With MACE-MPA-0 (machine-learned potential), we obtain for a neutral vacant boron site in lanthanum hexaboride (Pm-3m) (boron-rich, 28 atoms/cell) a ΔEf of 2.64 eV.

With DFT-PBEsol, we obtain for SrLiNaGeS4 (I-4) a static relative permittivity of 11.3.

Calculations on N substituting for O (site 1 of 2) in YSi2NbO8 (I-4) (1 in 16) with AM05 yield a net spin magnetic moment per cell of 1 μ_B and a maximum local spin moment of 0.596 μ_B.

With PET-OMat-S (machine-learned potential), we obtain for Co2MoB4 (Immm) an atomic volume of 8.2 Å3/atom. In the lab, Co2MoB4 (Immm) shows a volume of 8.34 Å³/atom (diffraction).

Calculations on In2Ga2Te2SeS (Cm) with rev-vdW-DF2 yield a formation energy from the elements of -0.40 eV atom⁻¹.

Calculations on a neutral Cu vacancy (site 3 of 3) in SrHfCu10 (P6/mmm) (36-atom cell) with DFT-PBEsol (remark: doubtful) yield a net spin magnetic moment per cell of 0.003 μ_B and a maximum local spin moment of 0.000 μ_B.

With DFT-PBE, we obtain for Hf substituting for Sc (site 1 of 2) in Y2Sc3N5 (C2/m) (1 in 9) (remark: doubtful: it includes the strain energy of another functional's geometry) a substitution energy of -0.59 eV.

With DFT-PBE, we obtain for neutral selenium on the tellurium site (site 2 of 4) in Zn3SeTe2 (P3m1) (36-atom host supercell, chemical potentials taken from the elemental phases) (remark: doubtful: it includes the strain energy of another functional's geometry) a ΔEf of -0.52 eV.

Calculations on SnTiSe2Te2 (Pm) with r2SCAN+rVV10 (remark: doubtful) yield an electronic density of states near the Fermi level (within about 0.2 eV) of 0.255 states/eV per atom.

With DFT-PBE, we obtain for KSbSe2 (P2/c) a formation energy from the elements of -0.71 eV atom⁻¹.

Calculations on ordered Ge0.75Si0.25(11-20) surface (R3m) (7.9-Å-thick slab passivated with hydrogen) with DFT-PBEsol yield a VBM depth below vacuum of 4.49 eV.

With DFT-PBE, we obtain for Mo2WTa2(0 1 0) surface (Cm) (thickness t = 6.8 Å) a surface energy per unit area of 2.88 J m-2.

Calculations on a 2D slab of orthorhombic germanium(II) sulfide (Pnma) (3 monolayers) with DFT-PBE (remark: doubtful) yield a hole eff. mass (directional harmonic avg.) of 2.066 mₑ.

Calculations on Ni2Pt (P-3m1) with DFT-PBEsol yield an electronic density of states near the Fermi level (within about 0.4 eV) of 1.450 states/eV per atom, a spin polarisation near the Fermi level of -60.76 % and a maximum local spin moment of 0.737 μ_B.

With RPBE, we obtain for WMoS3Te (P3m1) a theoretical energy gap between occupied and unoccupied states of 0.000 eV.

With HSE06@PBE, we obtain for a 2D slab of In6TeSSe4 (Cm) (2 monolayers) (remark: doubtful) a VBM depth below vacuum of 5.59 eV.

With DFT-r2SCAN, we obtain for rock-salt SrSe (Fm-3m) a me* of 0.39 mₑ.

With DFT-PBEsol, we obtain for SnCa(0 1 0) surface (Cmcm) (thickness t = 11.3 Å) (remark: doubtful: it includes the strain energy of another functional's geometry) a surface energy per unit area of 0.46 J m-2.

Calculations on BaSr2Zr2SnO9 (Cmmm) with B3LYP (remark: doubtful: it includes the strain energy of another functional's geometry) yield an energy relative to the composition-weighted average of Ba3Zr2SnO9 and Sr3Zr2SnO9 in their Cmmm forms of 1.749 meV per atom.

With r2SCAN+rVV10, we obtain for a 2D slab of β-plumbous oxide (Pbcm) (number of layers: 1) a theoretical VBM–CBM gap of 3.16 eV. In the lab, bulk PbO (massicot (β), Pbcm) shows a band gap of 2.8 eV (approximate value).

With DFT-r2SCAN, we obtain for ZrHfBr4Cl4 (P2) (remark: doubtful: it includes the strain energy of another functional's geometry) a formation energy from the elements of -1.94 eV atom⁻¹.

With DFT-PBEsol, we obtain for ordered Hf0.5Zr0.5O2 (Pban) a mean high-frequency relative permittivity of 5.368 and a directionally averaged long-wavelength refractive index of 2.317.

With PBE+D3(BJ), we obtain for arsenic substituting for selenium (site 2 of 6) in ordered TaSe1.5Te0.5 (P3m1) (1 of 18 replaced) an electronic density of states near the Fermi level (within about 0.4 eV) of 0.574 states/eV per atom.

With DFT-PBE, we obtain for NbTaTiC3(0 1 0) surface (Imm2) (thickness t = 8.9 Å) a surface energy per unit area of 1.48 J m-2.

Calculations on a sheet of Mo2Se2STe with DFT-r2SCAN yield a formation energy from the elements of -0.67 eV atom⁻¹.

With HSE06@PBE, we obtain for hafnium trisulphide (P2_1/m) a theoretical VBM–CBM gap of 2.00 eV. Measurements on it find a band gap of 2.45 eV (monoclinic P2_1/m, single crystal, UV-VIS absorption).

Calculations on barium substituting for rubidium in LuRbSe2 (R-3m) (1 of 7 replaced) with revTPSS (remark: doubtful) yield a net spin magnetic moment per cell of 0.237 μ_B and a maximum local spin moment of 0.020 μ_B.

With DFT (LDA), we obtain for a neutral N vacancy (site 1 of 3) in In2Al3N5 (R-3m) (40-atom cell, from the pure elements) (remark: doubtful: it includes the strain energy of another functional's geometry) a ΔEf of 3.64 eV.

With DFT-PBE, we obtain for zinc-blende Si0.5Ge0.5(1 1 0) surface (11.9-Å-thick slab passivated with hydrogen) an electron affinity of 3.49 eV.

With DFT (LDA), we obtain for a neutral Se interstitial in ZrTiSe4 (P2/m) (24-atom cell) an electronic density of states near the Fermi level (within about 0.4 eV) of 0.391 states/eV per atom.

Calculations on Ga3AlO6 (Cm) with HSE06@PBE yield a theoretical widest gap in the density of states around EF of 4.184 eV and a theoretical energy gap between occupied and unoccupied states of 4.184 eV. Measurements on Al0.5Ga1.5O3 (alloy, monoclinic beta, C2/m) find a band gap of 5.15 eV (film, XPS energy loss onset).

With DFT-PBEsol, we obtain for TiHfSrBaO6 (I-4) an atomic volume of 13.1 Å3/atom.